{"formula": "monoclinic LaBrCl2", "sg": "Pm", "xc": "r2SCAN", "remark": "doubtful", "hole eff. mass (directional harmonic avg.) [m_e]": 1.797}
{"formula": "tetragonal scheelite NaO4I", "case": "external pressure of 6 GPa", "lab value": "NaO4I (I41/a) at ambient pressure: volume 14.18 Å³/atom (diffraction)", "xc": "LDA", "cell volume per atom [Å³/atom]": 11.6}
{"formula": "tetragonal KInSe2", "sg": "I-42d", "lab value": "KInSe2 (C2/c): volume 31.17 Å³/atom (diffraction)", "xc": "PET-OMat-S (machine-learned potential)", "cell volume per atom [Å³/atom]": 34.6}
{"formula": "rhombohedral Li2ZrTeO6", "sg": "R3", "xc": "LDA+SOC", "calculated minimum direct band gap [eV]": 3.545}
{"formula": "orthorhombic SrTiPt2Ga2", "sg": "Imm2", "xc": "r2SCAN", "N(E) within ~0.2 eV of EF [states/eV per atom]": 0.669}
{"formula": "tetragonal RuPt", "sg": "P4/mmm", "xc": "PBEsol", "ρ_calc [g/cc]": 17.41, "average nearest-neighbour interatomic distance [Å]": 2.700, "unit-cell parameter a [Å]": 2.700, "unit-cell parameter c [Å]": 3.873, "average distance from the Pt site to its 12 nearest neighbors [Å]": 2.713}
{"formula": "monoclinic AuGaBr4", "sg": "C2/m", "case": "external pressure of 3 GPa", "xc": "HSE06@PBE", "calculated minimum direct band gap [eV]": 2.407}
{"formula": "orthorhombic SiWO4", "sg": "Cmmm", "xc": "SevenNet-0 (machine-learned potential)", "lowest ω_opt(Γ) (< 0 if imaginary) [cm^-1]": 68.37}
{"formula": "wurtzite CuI", "lab value": "volume 28.51 Å³/atom (diffraction)", "xc": "PBE+D3(BJ)", "cell volume per atom [Å³/atom]": 27.0}
{"formula": "monoclinic HfNb2TiO8", "sg": "Pm", "case": "[100] axis strained by +2.4%, remaining dimensions unchanged", "xc": "LDA", "N(E) within ~0.4 eV of EF [states/eV per atom]": 0.440}
{"formula": "Al2AsSb", "sg": "P3m1", "xc": "PBE+D3(BJ)", "calculated bandgap [eV]": 0.33}
{"formula": "orthorhombic BaSrHf2O6", "sg": "Cmmm", "xc": "PBEsol", "hole eff. mass (directional harmonic avg.) [m_e]": 1.213}